First-principles data

formula; symmetry; case; measured; theory; remark; result
GaSc3O6; R3; -; -; HSE06; -; calculated lowest direct band-gap energy E_dir 6.274 eV
Zr4Se4TeS3; -; 2D slab; -; PBE; doubtful; IP 5.52 eV
titanium oxide (TiO2); Pnma; -; "TiO2 (anatase, I41/amd): refractive index = 2.5; TiO2 (rutile, P42/mnm): electronic permittivity = 7"; PBE; -; "frequency of the lowest Γ-point optical mode (negative values denote imaginary frequencies) 19.69 1/cm; average ε∞ 4.350; zero-frequency electronic refractive index (directional average) 2.086"
hafnium titanium nitride (HfTiN2); P4/mmm; -; -; PBE; -; "a-axis lattice constant 3.126 Å; length of lattice vector c 13.21 Å; ρ 9.817 g/cc; mean nearest-neighbour (NN) spacing 2.133 Å; shortest N–neighbor distance in the first coordination shell 2.041 Å; longest N–neighbour distance in the first coordination sphere 2.342 Å"
iron niobium sulfide (FeNbS4); Cmmm; -; -; PBE; -; E_f -0.55 eV atom⁻¹
YAl4N5; Immm; -; -; MACE-MPA-0+D3(BJ) (machine-learned potential); -; "GH 107.1 GPa; isotropic Young's modulus in the Voigt–Reuss–Hill (VRH) scheme 277.2 GPa"
TaRuCoAl; P4mm; +1.5% biaxial strain in the (001) plane, other dimensions held; -; WC; -; "N(E) within ~0.2 eV of EF 0.535 states/eV per atom; average vF 3.228 10⁵ m/s"
tantalum telluride (TaTe4); P4/mcc; -; -; PET-OMat-S (machine-learned potential); -; "elastic tensor component C44 8.37 GPa; ν (Hill average) 0.334; aggregate compressional wave velocity VP 2.450 km/s; isotropic aggregate VS 1.223 km/s; Debye temperature from elastic wave velocities 131.5 K"
Au; Fm-3m; -; bulk modulus = 171 GPa (fcc, 298 K, from elastic constants); PBEsol; -; bulk modulus K 173 GPa
WHfS2Te2; P-6m2; in the WReS2Te2 lattice; -; PBE+D3(BJ); -; N(E) within ~0.2 eV of EF 0.453 states/eV per atom
NiPtAg2Cu4 intermetallic; P4/mmm; -; -; r2SCAN; doubtful: it includes the strain energy of another functional's geometry; E_f 0.06 eV atom⁻¹
magnesium cadmium zinc selenide (Mg3Cd2ZnSe6); P1; 50% unlike-species pairs, Cm ordering; -; SevenNet-0+D3(BJ) (machine-learned potential); -; average volume per atom 26.3 Å3/atom
Cr2OSeI2; Pmm2; -; -; rev-vdW-DF2; -; "N(E) within ~0.2 eV of EF 0.435 states/eV per atom; near-EF spin polarization 96.92 %; highest spin magnetic moment among all atomic sites 3.118 Bohr magnetons"
bismuth titanium molybdenum oxide (Bi2TiMoO8); C2; -; -; PBE; -; orientationally averaged effective hole mass (harmonic average) 1.188 m_e
FePtCo6 intermetallic; P4/mmm; -; -; RPBE; -; "N(E) within ~0.2 eV of EF 1.125 states/eV per atom; near-EF spin polarization -69.42 %; highest spin magnetic moment among all atomic sites 2.582 Bohr magnetons"
CoNi intermetallic; R-3m; -; CoNi (alloy, Fm-3m): ordered moment = 1.8 μB (for Co, neutron diffuse scattering); PBEsol; -; "N(E) within ~0.2 eV of EF 1.086 states/eV per atom; average vF 3.414 10⁵ m/s; near-EF spin polarization -71.33 %; highest spin magnetic moment among all atomic sites 1.599 Bohr magnetons; E − E(P4/nmm) 3.32 meV atom⁻¹"
Cs2RhCl3I3; R3m; -; -; SevenNet-l3i5 (machine-learned potential); without LO-TO splitting; highest Γ-point phonon frequency 288 1/cm
VOSe; Cmmm; under uniaxial strain of -3.6% in the [100] direction, other dimensions fixed; -; PBEsol; -; calculated energy band gap 0.00 eV
potassium sodium fluoride (KNaF2); R-3m; +2.25% shear deformation between [11-20] and [0001]; -; PBEsol; -; "frequency of the lowest Γ-point optical mode (negative values denote imaginary frequencies) 130.5 1/cm; average ε∞ 1.987"
B2 FeCo; Pm-3m; -; ordered moment = 2.9 μB (for Fe); PBEsol; -; "N(E) within ~0.2 eV of EF 0.728 states/eV per atom; average vF 3.420 10⁵ m/s; near-EF spin polarization -60.74 %; highest spin magnetic moment among all atomic sites 2.721 Bohr magnetons"
ScAgOSe; I4_1md; -; -; PBEsol; -; "ρ 6.057 g/cc; mean nearest-neighbour (NN) spacing 2.219 Å; a-axis lattice constant 5.141 Å; length of lattice vector c 10.28 Å; mean distance between the Sc site and its first-shell neighbors 1.904 Å"
hafnium zirconium oxide (HfZr3O8); P-4m2; (100)-plane biaxial strain: +2.25%; -; PET-OMat-S (machine-learned potential); -; average volume per atom 11.8 Å3/atom
GaInAsSb; P3m1; -; -; PET-OMAD-S (machine-learned potential); -; elastic tensor component C44 21.13 GPa
indium aluminum phosphide (InAl3P4); Pm; -; -; PBEsol; -; "a-axis lattice constant 6.456 Å; b-axis length 3.928 Å; length of lattice vector c 6.806 Å; ρ 3.075 g/cc; mean nearest-neighbour (NN) spacing 2.382 Å; interaxial angle β in the conventional cell 90.07 °"